DFT results

When Ga2SeS (P2/m) is calculated with evGW@r2SCAN, the calculated lowest direct bandgap is 2.895 eV.
When SeS2 (C2) (+1.5% uniaxial strain along [010]) is calculated with HSE06+D3(BJ), the calculated lowest direct bandgap is 2.818 eV.
We ran optB88-vdW on Ga3P2As (I-4m2) (-2% biaxial strain in the (001) plane) and found that its calculated lowest direct bandgap is 1.374 eV.
We ran evGW0@r2SCAN on CsIF6 (R-3) (+1% biaxial strain in the (10-10) plane) and found that its calculated lowest direct bandgap is 7.422 eV.
We ran PBEsol0 on AgRhF4 (Cmmm) and found that its calculated lowest direct bandgap is 3.439 eV.
When cubic Mg2Ge is calculated with r2SCANh, the calculated lowest direct bandgap is 2.127 eV. Measurements on it find a smallest direct gap of 1.64 eV (antifluorite, E0 transition at k = 0, tentative assignment, electroreflectance).
When Ca2V2O7 (C2/m) is calculated with TASK, the calculated lowest direct bandgap is 4.071 eV. In the lab, Ca2V2O7 (P-1) shows a band gap of 2.67 eV (powder, UV-visible absorption edge).
When RbC2N2Br (C2/m) (-0.75% biaxial strain in the (001) plane) is calculated with GW (G₀W₀@HSE06), the calculated lowest direct bandgap is 8.776 eV.
When BeHgZnTe3 (Imm2) is calculated with PBEsol+D3, the calculated lowest direct bandgap is 0.981 eV.
When palmierite-type Ba3V2O8 is calculated with DD-r2SCANH+SOC, the calculated lowest direct bandgap is 6.832 eV. When Ba3V2O8 (R-3m) is measured, the band gap is 3.8 eV (powder, diffuse reflectance).
When Cu2HgSnSTe3 (Cm) (at 4.5 GPa) is calculated with HSEsol (remark: doubtful), the calculated lowest direct bandgap is 0.626 eV.
We ran evGW@r2SCAN on C40 CrSi2 (P6222) (at 15 GPa) and found that its calculated lowest direct bandgap is 0.933 eV. Measurements on CrSi2 (P6222) at ambient pressure find a smallest direct gap of 0.67 eV (optical absorption).
We ran r2SCAN on BaSrInAsO6 (F-43m) and found that its calculated lowest direct bandgap is 0.994 eV.
We ran HSE06 on SrAl2P2 (P63/mmc) and found that its calculated lowest direct bandgap is 2.016 eV.
We ran DD-r2SCANH on LaSeCl (Pnma) and found that its calculated lowest direct bandgap is 2.589 eV.
When MgLa2SiO6 (I4/m) (-2.4% biaxial strain in the (001) plane) is calculated with HSE06, the calculated lowest direct bandgap is 4.837 eV, the strain energy is 15.79 meV atom⁻¹ and the average of the two in-plane principal stresses (tension taken as positive) is -9.834 GPa.